We ran PBEsol on ZrTaGe2 in Pmm2 and found that its average volume per atom is 17.7 Å³ per atom.

We ran PBEsol on Fe3CoPd4Ni4 in Pmm2 (ε_biax = -1.6% in the (001) plane) and found that its average volume per atom is 12.0 Å³ per atom.

When WMoN in R3m (at 4.5 GPa) is calculated with AM05, the average volume per atom is 11.7 Å³ per atom.

When AuAlTeSe in Pmm2 is calculated with PET-OMAD-S+D3(BJ) (machine-learned potential), the average volume per atom is 22.3 Å³ per atom.

When Rb2AgInCl6 double perovskite in Fm-3m is calculated with r2SCAN, the average volume per atom is 28.2 Å³ per atom.

Measurements on AlPO4 (I-4) find a volume of 12.94 Å³/atom (diffraction). When AlPO4 in I-4 is calculated with PET-OMat-S (machine-learned potential), the average volume per atom is 16.1 Å³ per atom.

We ran PBEsol on Co3Cu4Pt in P3m1 and found that its average volume per atom is 11.7 Å³ per atom.

When LaAu3SiAl in P2/m (-1.5% uniaxial strain along [100]) is calculated with PBE, the average volume per atom is 20.0 Å³ per atom.

We ran PBEsol on K4PtNi in R-3m (-1% strain applied along the [1-100] axis) and found that its average volume per atom is 35.8 Å³ per atom.

When Al4In7GaN12 in P3m1 is calculated with r2SCAN, the average volume per atom is 13.4 Å³ per atom.

We ran revPBE+D3(BJ) on InGa3Al2Sb6 in P3m1 and found that its average volume per atom is 29.5 Å³ per atom.

We ran MACE-MPA-0 (machine-learned potential) on Co4GeSi3 in R3 (-1% strain applied along the [1-100] axis) and found that its average volume per atom is 11.1 Å³ per atom.

We ran PET-MAD-S 1.6 (machine-learned potential) on KAu3S2 in C2/m and found that its average volume per atom is 26.6 Å³ per atom.

When GeSSe in C2/m is calculated with rev-vdW-DF2, the average volume per atom is 21.9 Å³ per atom.

We ran PBE+D3(BJ) on InGa3Te4 in P3m1 and found that its average volume per atom is 31.0 Å³ per atom.

When Mo6C5 in C2/m is calculated with PET-MAD-S 1.6 (machine-learned potential), the average volume per atom is 11.4 Å³ per atom.